Calculated properties

When In2Al3As4Sb [Cm] is calculated with DFT (PBE), the lattice constant a is 7.368 Å, the lattice constant b is 4.254 Å and the lattice constant c is 17.51 Å.

We ran DFT (PBE) on MgCd4Se5 [Cm] and found that its lattice constant a is 7.550 Å, its lattice constant b is 4.359 Å and its lattice constant c is 17.94 Å.

When Al4PAs3 [Pmm2] is calculated with DFT (PBEsol), the lattice constant a is 3.980 Å, the lattice constant b is 7.960 Å, the lattice constant c is 5.624 Å, the density is 3.389 g/cm³, the mean distance to the nearest neighbour is 2.417 Å and the mean distance from As to its 4 nearest neighbours is 2.454 Å.

We ran DFT (PBEsol) on Pt3Pd2 [C2/m] and found that its lattice constant a is 8.674 Å, its lattice constant b is 3.897 Å and its lattice constant c is 6.148 Å.

When vanadium on the W site (next to 10 Si) in W2GeSi3 [Cmmm] (substitution level 1/8) is calculated with DFT (PBEsol), the lattice constant a is 6.435 Å, the lattice constant b is 15.80 Å, the lattice constant c is 3.218 Å, the mean distance from the doped site to its 10 nearest neighbours is 2.572 Å and the change in volume per atom is -0.745 %.

When Li substituting for Mg (next to 1 Ge and 3 Si) in Mg4SiGe [R-3m] (under +1.6% of biaxial strain in the (0001) plane ({111} on the underlying cubic axes), 6.25% Li) is calculated with DFT (PBE), the lattice constant a is 4.590 Å, the lattice constant c is 21.82 Å, the mean distance from the doped site to its 4 nearest neighbours is 2.794 Å and the change in volume per atom is -0.624 %.

We ran r2SCAN meta-GGA on Ti2InC [P63/mmc] and found that its lattice constant a is 3.131 Å and its lattice constant c is 14.14 Å. Experiment gives it a = 3.13, c = 14.06 Å (MAX phase).

When Ti2NbN3 [Immm] is calculated with DFT (PBE), the lattice constant a is 3.040 Å, the lattice constant b is 4.310 Å and the lattice constant c is 9.160 Å.

When Sr2PbO4-type Cd2SnO4 is calculated with DFT (PBEsol), the lattice constant a is 5.571 Å, the lattice constant b is 9.929 Å, the lattice constant c is 3.199 Å, the density is 7.648 g/cm³, the mean distance to the nearest neighbour is 2.132 Å and the mean distance from Cd to its 6 nearest neighbours is 2.335 Å. Experiment gives it a = 5.546, b = 9.888, c = 3.193 Å (diffraction, on the paper's own axes).

We ran DFT (PBE) on cubic WO3 and found that its lattice constant a is 3.824 Å. Experiment gives WO3 (Pm-3m) a = 3.772 Å (powder).

We ran DFT (PBEsol) on CdTe and found that its lattice constant a is 6.502 Å, its density is 5.798 g/cm³, its mean distance to the nearest neighbour is 2.816 Å and its mean distance from Cd to its 4 nearest neighbours is 2.816 Å. In the lab, CdTe (F-43m) shows a = 6.481 Å (zincblende, 298 K) and a density of 5.8544 g/cm³ (cubic, single crystal, 298 K).

We ran DFT-LDA on TaNiAl2 [I-4m2] and found that its lattice constant a is 3.742 Å, its lattice constant c is 7.985 Å, its density is 8.720 g/cm³, its mean distance to the nearest neighbour is 2.646 Å and its shortest distance between two atoms is 2.646 Å.

We ran DFT (PBE) on Zn on the Mg site (12-fold site) in Mg17La2 [P6_3/mmc] (substitution level 1/34) and found that its lattice constant a is 10.33 Å, its lattice constant c is 10.10 Å, its mean distance from the doped site to its 12 nearest neighbours is 3.184 Å and its change in volume per atom is -1.169 %.

When Pb on the In site (site 2 of 2) in In2GaP3 [P3m1] (substitution level 1/8) is calculated with DFT (PBE), the lattice constant a is 4.138 Å, the lattice constant c is 10.14 Å, the mean distance from the doped site to its 4 nearest neighbours is 2.688 Å and the change in volume per atom is 2.286 %.

We ran DFT (PBEsol) on InGaO3 [Cm] and found that its lattice constant a is 12.52 Å, its lattice constant b is 3.230 Å, its lattice constant c is 6.025 Å, its density is 6.418 g/cm³, its mean distance to the nearest neighbour is 1.944 Å and its β of the conventional cell is 98.96 °.

We ran DFT (PBEsol) on TaVO4 [Cmmm] and found that its lattice constant a is 6.549 Å, its lattice constant b is 6.654 Å and its lattice constant c is 2.995 Å.